Formula  Space group  Case  Theory  Result  expt.
cubic Be4MoO7  F-43m  -  r2SCAN  E_f -2.6 eV/atom  -
orthorhombic Ag2BaGeS4  I222  -  HSE06  calculated band gap 1.7 eV  Ag2BaGeS4 (tetragonal, I-42m): band gap 2.12 eV
C15 Co2Lu  -  -  r2SCAN  E_f -0.2 eV/atom  -
monoclinic FeLiO6Pr2  P2_1/c  (1 1 -2) slab  r2SCAN  specific surface energy 1.2 J m⁻²  -
trigonal Ba8Bi3C6H6Te3I4F15  P3  -  HSE06 with spin-orbit coupling  HSE06+SOC band gap 0.48 eV; valence-band-edge spin splitting calculated with HSE06 207 meV; linear-in-k spin-splitting parameter of the valence band edge from HSE06 2.11 eV Å; HSE06 Rashba fraction of the VBM spin texture 100 %; fraction of the valence-band-edge spin texture along a single axis (HSE06) 50 %; overall proportion of VBM spin polarization along one axis from HSE06 50 %  -
trigonal BaCaO12Sn2Te2  P-3  -  r2SCAN  lattice thermal conductivity along the a axis at 300 K from the Boltzmann transport equation with r2SCAN 7.81 W/(m K); κ_lat,b (300 K, BTE, r2SCAN) 7.81 W/(m K); c-axis κ_lat at 300 K from first-principles Boltzmann transport (r²SCAN) 2.88 W/(m K); thermal-conductivity-weighted median phonon mean free path at 300 K from r2SCAN BTE calculations 27.7 nm; isotopically pure average lattice thermal conductivity at 300 K (r2SCAN, BTE) 6.27 W/(m K); τ_4ph⁻¹/τ_tot⁻¹ for heat-carrying modes (r2SCAN-BTE, T = 300 K) 5.6 %  -
Li2O  I41/amd  -  r2SCAN  electronic dielectric constant 2.63; minimum optical vibrational frequency 201 cm⁻¹; highest optical phonon frequency for q → 0 including the nonanalytic term 737 cm⁻¹; 1/ε_∞ − 1/ε_0 0.184  Li2O (Fm-3m): electronic permittivity 2.68 (infrared reflectivity)
triclinic Bi4CdO12Sr3  P1  -  HSE06  total magnetic moment per atom 0.0 μ_B/atom  -